GaTeCl, isolated sheet | r²SCAN | formation energy: -0.85 eV/atom
HGaO2 (Pnnm) | LDA | formation energy: -1.90 eV/atom [lab value: HGaO2 (Pnma): formation enthalpy -1.827 eV/atom (powder, from solubility measurements and heat-capacity entropy)]
rhombohedral Sn₂ZrNbO₆ (R3m) | MACE-MPA-0 (machine-learned potential) | formation energy: -2.30 eV/atom
orthorhombic YReRu₂Si₂ (Cmmm) | PET-OMat-S (machine-learned potential) | formation energy: -0.50 eV/atom
tetragonal Nb₂PtCu (P4/mmm) | GGA-PBE | formation energy: -0.15 eV/atom
Nb2RuC (P63/mmc) | r2SCAN+rVV10 (remark: doubtful: it includes the strain energy of another functional's geometry) | formation energy: -0.42 eV/atom
tetragonal niobium diarsenide (NbAs₂) (I4/mmm) | rev-vdW-DF2 | formation energy: -0.35 eV/atom
orthorhombic TiWO₅ (Amm2) | GGA-PBEsol | formation energy: -2.51 eV/atom